According to DFT (PBE), dhcp Co(0001) surface (6.1 Å thin film) has a density of states within about 0.2 eV of the Fermi level of 1.211 states/eV per atom, a spin polarisation near the Fermi level of -75.04 % and a largest spin moment on one atom of 1.692 μB.
According to DFT-LDA, Mn3Sn [P63/mmc] has a density of states within about 0.2 eV of the Fermi level of 1.281 states/eV per atom, a spin polarisation near the Fermi level of 41.47 % and a largest spin moment on one atom of 1.516 μB. Experiment gives Mn3Sn (P63/mmc) an ordered moment of 2.54 μB (single crystal, for Mn, single-crystal neutron diffraction at 300 K).
At the DFT (PBE) level, orthorhombic NiGe(100) surface [Pnma] (8.1 Å thin film) shows a density of states within about 0.2 eV of the Fermi level of 0.583 states/eV per atom.
At the RPBE level, NbWO₄(100) surface [I-4m2] (8.0 Å thin film) shows a density of states within about 0.2 eV of the Fermi level of 0.257 states/eV per atom.
According to DFT (PBE), the (100) surface of LaNi2B2C [I4/mmm] (3.8 Å film) has a density of states within about 0.2 eV of the Fermi level of 0.584 states/eV per atom.
According to DFT (PBE), orthorhombic FeTe₂(010) surface (12.3 Å thin film) (remark: doubtful) has a density of states within about 0.2 eV of the Fermi level of 0.731 states/eV per atom.
At the DFT-LDA level, VNbSe₄(100) surface [Cmmm] (4.3 Å thin film) shows a density of states within about 0.2 eV of the Fermi level of 1.026 states/eV per atom and a largest spin moment on one atom of 0.004 μB.
At the r2SCAN+rVV10 level, WMoSi₄(010) surface [Cmmm] (3.9 Å thin film) shows a density of states within about 0.2 eV of the Fermi level of 1.051 states/eV per atom.
According to DFT-LDA, Co₂GaAl(110) surface [P4/mmm] (4.1 Å thin film) has a density of states within about 0.2 eV of the Fermi level of 1.503 states/eV per atom.
According to r2SCAN+rVV10, ThSb₂(100) surface [P4/nmm] (10.9 Å thin film) has a density of states within about 0.2 eV of the Fermi level of 0.482 states/eV per atom.
At the PW91 level, RbC₈(10-10) surface [P6/mmm] (12.8 Å thin film) shows a density of states within about 0.2 eV of the Fermi level of 0.470 states/eV per atom.
According to rev-vdW-DF2, a sheet of Janus PtSSe [P3m1] (3 layers) (remark: doubtful) has a density of states within about 0.2 eV of the Fermi level of 0.160 states/eV per atom.
At the rVV10 level, the (110) surface of L10 CoPt [P4/mmm] (9.5 Å film) shows a density of states within about 0.2 eV of the Fermi level of 1.374 states/eV per atom, a spin polarisation near the Fermi level of -67.94 % and a largest spin moment on one atom of 2.011 μB.
According to DFT-LDA, PtCuAl3 [P3m1] has a density of states within about 0.2 eV of the Fermi level of 0.203 states/eV per atom.
According to PW91, a (0001)-cut slab of Pb (ca. 12 Å thick, outermost lead exchanged for indium) (remark: doubtful) has a density of states within about 0.2 eV of the Fermi level of 0.682 states/eV per atom.
According to DFT (PBEsol), Au₂Ag(010) surface [Immm] (8.2 Å thin film) has a density of states within about 0.2 eV of the Fermi level of 0.329 states/eV per atom.